DD-PBE0 predicts that Al1 In1 O3 (R3m) (+0.5% uniaxial strain parallel to [112̄0]) has a calculated band gap of 4.6 eV.
MS-B86bl predicts that Ag1 As1 Cl6 Fr2 (Fm3̄m) ((001) biaxial strain, ε = -1.2%) has a calculated band gap of 1.5 eV.
r2SCAN gives Al1 Cu2 Ru1 (F4̄3m) a calculated band gap of 0.0 eV.
MVS gives Bi1 O4 Ta1 (Cmc2₁) a calculated band gap of 3.5 eV. As measured, Bi1 O4 Ta1 (P-1) has a band gap of 2.77 eV (powder, UV-visible diffuse reflectance).
HSE06 predicts that Ga1 Pd1 Ru1 Zr1 (I4̄m2) has a calculated band gap of 0.0 eV.
HSE06 gives half-Heusler VCoGe a calculated band gap of 1.6 eV.
OFR2 predicts that VSi (P213) (on the lattice of WSi) has a calculated band gap of 0.0 eV.
HSE12+SOC gives Ge2 Pd1 Si1 Sr1 (Fmm2) a calculated band gap of 0.0 eV.